Measurements on MgNi2 (P63/mmc) find a volume of 13.29 Å³/atom (diffraction). Calculations on MgNi2 in Fd-3m with r2SCAN+rVV10 yield an atomic volume of 12.7 Å3/atom.
Experiment gives Ti2CuS4 (Fd-3m) a volume of 17.89 Å³/atom (293 K, diffraction). Calculations on spinel Ti2CuS4 in No. 227 with DFT-PBEsol yield an atomic volume of 17.2 Å3/atom.
Calculations on MgHfBi in I4/mmm with DFT (r2SCAN) yield an atomic volume of 24.2 Å3/atom.
Calculations on Sn7MnHg8Ag16Se32 in No. 8 with r2SCAN+rVV10 yield an atomic volume of 27.4 Å3/atom.
Calculations on TmZnAlGe2 (thulium zinc aluminum germanide) in No. 156 with DFT (r2SCAN) yield an atomic volume of 19.9 Å3/atom.
Calculations on Rb3I2Br in No. 71 with r2SCAN+rVV10 yield an atomic volume of 45.8 Å3/atom.
Calculations on Ca4Bi2O9 (calcium bismuth oxide) in No. 165 with DFT (r2SCAN) yield an atomic volume of 14.4 Å3/atom.
Calculations on Cu5S4 (copper sulfide) in No. 160 with r2SCAN+rVV10 yield an atomic volume of 16.1 Å3/atom.